[DFT (r2SCAN)] Na5GaGe2 (Ibam, no. 72), (1 0 0) surface plane: E_surf = 0.22 J/m^2
[DFT (r2SCAN)] orthorhombic TmVO3: rigidity modulus = 96 GPa, modulus of elasticity in tension = 249 GPa
[DFT (r2SCAN)] MnFe4Ga (P-3m1, no. 164): max. atomic moment = 3.28 Bohr magnetons, magnetization = 2.07 T, abs((N_↑ − N_↓)/(N_↑ + N_↓)) at E_F = 24 %, energetic preference for ferromagnetism over the lowest-lying alternative ordering = 60 meV per magnetic atom
[DFT (r2SCAN)] YZr2N3 (P-3m1), (10-13) surface: E_surf = 1.77 J/m^2
[r²SCAN+DMFT at 600 K with J = 1 eV and a fixed double counting, paramagnetic] Hf3MnN (Cmcm, no. 63), j: 1.0, double counting: fixed, kelvin: 600: band gap of the paramagnetic state from DMFT = 0.0 eV, largest equal-time local moment along one axis in DMFT = 3.03 Bohr magnetons
[DFT (r2SCAN)] Ti3Tl (I4/mmm, no. 139): magnetic moment = 0.00 Bohr magnetons per atom
[r²SCANh] YVO3 (Pnma): E_g (r2SCANh) = 1.64 eV, difference between the direct and fundamental band gaps (r2SCANh) = 0.02 eV; vs measured: band gap 1.5 eV (orthorhombic perovskite, G-type spin and C-type orbital order, single crystal, 10 K, reflectivity with Kramers-Kronig analysis)
[the RPA on formation and cohesion (on r²SCAN's orbitals)] Ti4H9 (I4/mmm) (remark: from hcp Ti): RPA-calculated E_form = -0.36 eV per atom
[ab initio molecular dynamics (r²SCAN, at a learned potential's melting point)] SrAu3Ge (P4/nmm, no. 129): volume of the solid at the calculated melting point from ab initio molecular dynamics = 23.62 Å³ per atom
[r²SCAN+U] Sc3WO7 (C2221): ρ = 5.69 g cm⁻³, energy relative to competing phases = 76 meV atom⁻¹
[r²SCAN+rVV10] RuO4 (P-43n): ρ = 3.82 g cm⁻³, energy relative to competing phases = 88 meV atom⁻¹, cohesion energy = 4.30 eV per atom; vs measured: RuO4 (orthorhombic): density 3.29 g/cm³ (294 K)
[DFT (r2SCAN)] RbAg3Te2 (P-1, no. 2), no spin: calculated band gap = 0.66 eV
[r²SCAN+rVV10] Cu2SiSe3 (Cc): volume per atom = 20.4 Å³ per atom
[r²SCAN+rVV10] Sb8Te9 (R-3m, no. 166): calculated band gap = 0.00 eV
[DFT-PBEsol] Y3FeAl3Si2 (P-62m): PBEsol orientation-averaged coefficient of linear thermal expansion α at room temperature in the full quasiharmonic approximation = 10.4 ppm/°C, fraction of the positive contribution to thermal expansion canceled by modes with negative Grüneisen parameters at room temperature (PBEsol) = 0.00 %
[the RPA on two polymorphs (on r²SCAN's orbitals)] indium bismuthide (P4/nmm, no. 129): E_RPA − E_RPA(other polymorph) = -6 meV atom⁻¹
[DFT (r2SCAN)] A15 Nb3Pt (Pm-3n, no. 223), (2 1 1) surface plane: electron work function = 4.00 eV
[r²SCANh] LiCuO (I4/mmm, no. 139): volume per atom = 11.2 Å³ per atom; vs measured: volume 11.50 Å³/atom (diffraction)
[DFT (r2SCAN)] LiHgPS4 (I-4, no. 82), (1 0 0) surface plane: E_surf = 0.20 J/m^2
[DFT (r2SCAN)] LuMnSi (Pnma, no. 62): ρ = 8.00 g cm⁻³, energy relative to competing phases = -31 meV atom⁻¹, cohesion energy = 4.73 eV per atom, electronic density of states at the Fermi level N(E_F) = 0.69 per eV per atom
[r²SCANh] Cu3SiO4 (P4/n, no. 85): E_form = -1.42 eV per atom
[rev-vdW-DF2] Sc2PbS (R3m): volume per atom = 21.1 Å³ per atom
[r²SCAN+D4] C2H6Te2 (C2/c, no. 15): calculated lowest direct bandgap = 1.65 eV
[DFT (r2SCAN)] CaMgO2 (Pmmn): E_form = -3.00 eV per atom
[r²SCAN+rVV10] Al2Te2Se (Imm2, no. 44): rigidity modulus = 19 GPa, modulus of elasticity in tension = 47 GPa
[AFQMC on cohesion (against r²SCAN)] silver fluoride (F-43m, no. 216): AFQMC correction to the cohesive energy = -0.03 eV per atom
[DFT (r2SCAN)] CsLi2(OH)3 (P21/m, no. 11), (0 0 1) surface plane: E_surf = 0.15 J/m^2
[r²SCAN+U+rVV10] iron(II) oxide (C2/c, no. 15): max. atomic moment = 3.39 Bohr magnetons, magnetization = 0.00 T, energetic preference for ferromagnetism over the lowest-lying alternative ordering = -51.9 meV per magnetic atom; vs measured: FeO (Fm-3m): ordered moment 4.03 μB (for Fe, for the composition Fe₀.₉₉O, at 8 K, by neutron diffraction, on a powder)
[PBEsol+DMFT at 600 K with a fixed double counting, paramagnetic] Mn4Co3 (I4/mmm), double counting: fixed, bands: pbesol, kelvin: 600: band gap of the paramagnetic state from DMFT = 0.0 eV, max. long-lived local moment m_z (DMFT, PM phase) = 3.30 Bohr magnetons, largest equal-time local moment along one axis in DMFT = 3.51 Bohr magnetons
[r²SCAN+U] MnAs2O4 (P42/mbc, no. 135): E_form = -1.57 eV per atom
[hybrid DFT (HSE06)] tellurium (P3121, no. 152): calculated band gap = 0.85 eV; vs measured: band gap 0.32 eV (300 K, direct)
[DFT (r2SCAN)] Sc2CuSi2 (C2/m, no. 12): bulk modulus B_0 = 115 GPa